{"compound": "SrAg₂Te₂ (112̄0)", "space_group": "P3̄m1, No. 164", "system": "6.9 Å film", "method": "r2SCAN+rVV10", "computed direct band gap [eV]": 1.660}
{"compound": "LiInF₃", "space_group": "P1̄, No. 2", "method": "HSE06", "computed direct band gap [eV]": 4.910, "directionally averaged hole effective mass (harmonic mean) [m_e]": 1.465}
{"compound": "Mg₂SSe (1 1 0)", "space_group": "I4̄2d, No. 122", "system": "12.3 Å film", "method": "HSE06", "computed direct band gap [eV]": 3.957}
{"compound": "MgCd₂SSe₂ (0 1 0)", "space_group": "Cmc2₁, No. 36", "system": "10.9 Å film", "method": "r2SCAN", "computed direct band gap [eV]": 2.185}
{"compound": "FrCdI₃", "space_group": "C2/m, No. 12", "method": "HSE06", "computed direct band gap [eV]": 3.848}
{"compound": "CdHgS₂ (1 0 0)", "space_group": "Pna2₁, No. 33", "system": "7.2 Å film", "method": "r2SCAN", "computed direct band gap [eV]": 1.466}
{"compound": "SrH₄N₂ (0 0 1)", "space_group": "I4₁/amd, No. 141", "system": "5.5 Å film", "method": "HSE06", "computed direct band gap [eV]": 3.397}
{"compound": "Sc₂CS (112̄0)", "space_group": "P6₃/mmc, No. 194", "system": "5.1 Å film", "method": "r2SCAN", "computed direct band gap [eV]": 0.636}
{"compound": "SnZnSSe", "space_group": "P3m1, No. 156", "system": "two-dimensional (2D) nanosheet, 2 layers", "method": "HISS", "computed direct band gap [eV]": 2.331, "directionally averaged hole effective mass (harmonic mean) [m_e]": 2.199}
{"compound": "ZnWO₄", "space_group": "P2₁/c, No. 14", "method": "HSE06", "computed direct band gap [eV]": 2.170}
{"compound": "In2Al2PSb3", "space_group": "Cm", "system": "(010) surface, 10.9 Å film", "method": "HSEsol", "computed direct band gap [eV]": 1.501}
{"compound": "SnPt₂Se₆", "space_group": "P3̄1m, No. 162", "method": "rev-vdW-DF2", "computed direct band gap [eV]": 0.347}
{"compound": "ZnPbF₆", "space_group": "R3̄, No. 148", "method": "HSE06", "computed direct band gap [eV]": 4.191}
{"compound": "Ag2InGaTe4", "space_group": "I-42m", "system": "(100) surface, 9.4 Å film", "method": "HSE06", "computed direct band gap [eV]": 1.277, "measured": "AgGa0.5In0.5Te2 (alloy, I-42d): band gap 1.12 eV (film, 295 K, optical absorption edge)"}
{"compound": "WMoO₆", "space_group": "Pm, No. 6", "system": "two-dimensional (2D) nanosheet, 1 layer", "method": "PBEsol", "computed direct band gap [eV]": 2.195}
{"compound": "K₂HOBr (1 0 0)", "space_group": "P2₁/m, No. 11", "system": "6.3 Å film", "method": "r2SCAN", "computed direct band gap [eV]": 4.013}
{"compound": "FeC₆Sn₂N₆", "space_group": "P3̄, No. 147", "system": "two-dimensional (2D) nanosheet, 2 layers", "method": "r2SCAN+D3(BJ)", "computed direct band gap [eV]": 4.073}
{"compound": "Al5P2AsSb2", "space_group": "R3m", "system": "(11-20) surface, 8.2 Å film", "method": "r2SCAN", "computed direct band gap [eV]": 1.405}
{"compound": "AgPbI₃", "space_group": "Cmc2₁, No. 36", "system": "two-dimensional (2D) nanosheet, 1 layer", "method": "HSE06+D3(BJ)", "computed direct band gap [eV]": 3.330}
{"compound": "ScAgTe2O8", "space_group": "Cmmm", "method": "HSE06", "computed direct band gap [eV]": 0.828}
{"compound": "LiZnPO₄", "space_group": "I4̄, No. 82", "method": "vdW-DF3-opt1", "computed direct band gap [eV]": 5.029}
{"compound": "Pb4CdSTe4", "space_group": "R-3m", "system": "(11-20) surface, 4.4 Å film", "method": "HSE06", "computed direct band gap [eV]": 1.961}
{"compound": "SnTeS₄", "space_group": "P2/m, No. 10", "method": "HSE12s", "computed direct band gap [eV]": 1.615}
{"compound": "BeGeN₂", "space_group": "I4̄2d, No. 122", "method": "HSE06", "computed direct band gap [eV]": 4.530, "measured": "BeGeN2 (Pmc21): band gap 4.9 eV (powder, diffuse reflectance)"}